First-principles data

* KB2AsO6 in R-3: SevenNet-0 (machine-learned potential) volume 12 Å³/atom
* Al2SnGeO7 in Cm: DFT (r2SCAN) calculated smallest direct gap 3.461 eV
* KAu2AsO4 in I222: hybrid DFT (HSE06) formation energy -0.8 eV/atom
* FeNb2Se6 in C2/m: r²SCAN+rVV10 volume 22 Å³/atom
* Cu8Si in I4/mmm: GFN1-xTB (tight binding) bulk modulus 81 GPa
* L12 Fe3Ga in Pm-3m, -1% uniaxial strain along [110]: OFR2 density of states within about 0.2 eV of the Fermi level 0.446 states/eV per atom, mean Fermi velocity 3.000 10⁵ m/s, spin polarisation near the Fermi level -31.98 %, largest spin moment on one atom 2.400 μB, energy relative to the unstrained cell 0.918 meV/atom, uniaxial stress, positive in tension -1.787 GPa [measured: unstrained Fe3Ga (Fm-3m): ordered moment 1.7 μB (for Fe)]
* Cr4Al23 in P63/mmc: hybrid DFT (HSE06) density of states within about 0.4 eV of the Fermi level 0.334 states/eV per atom
* SnMgSSe, sheet, +2.25% biaxial strain in its plane: PET-OMat-S (machine-learned potential) lowest optical phonon at the zone centre (negative if imaginary) 29.25 cm⁻¹
* Sc3Ni2Cd in P4/mmm: HSEsol density of states within about 0.2 eV of the Fermi level 0.505 states/eV per atom, shear modulus (Hill average) 53.86 GPa, Young's modulus (Hill average) 136.3 GPa, elastic constant C13 56.01 GPa, elastic constant C33 151.9 GPa, elastic constant C44 56.91 GPa
* Ta3VCrN5 in R3m: DFT (r2SCAN) density of states within about 0.2 eV of the Fermi level 0.366 states/eV per atom, spin polarisation near the Fermi level 13.25 %, largest spin moment on one atom 2.466 μB
* vacancy-ordered double perovskite Rb2SeBr6 in Fm-3m, at 2 GPa: PBEsol+D3 (remark: doubtful) hole mass (harmonic mean over directions) 0.924 m_e
* SeO2Cl2 in Fdd2: GLLB-SC calculated smallest direct gap 4.598 eV